Within GGA-PBE, Cu3Au-type Cu3Pt is found to have a mean atomic volume of 13.0 Å^3/atom.
VMoO5 in P4/n (+1.2% biaxial strain in the (001) plane) was studied in rev-vdW-DF2, where its net magnetic moment μ equals 0.09 μB per atom.
zinc-blende cadmium telluride in F-43m, no. 216 (+1.5% isotropic strain within the (001) plane) was studied in Stillinger-Weber (force field) (remark: without LO-TO splitting), where its highest-frequency Γ mode without LO–TO splitting equals 168 cm^-1. In the lab, unstrained CdTe (F-43m) shows a highest zone-centre phonon of 141 cm⁻¹ (Raman scattering).
RuNiGa2 in P4/mmm (+3% shear strain between [100] and [001]) was studied in GGA-PBEsol, where its N(EF) equals 0.339 states/eV per atom and its mean carrier speed at the Fermi energy equals 5.512 10⁵ m/s.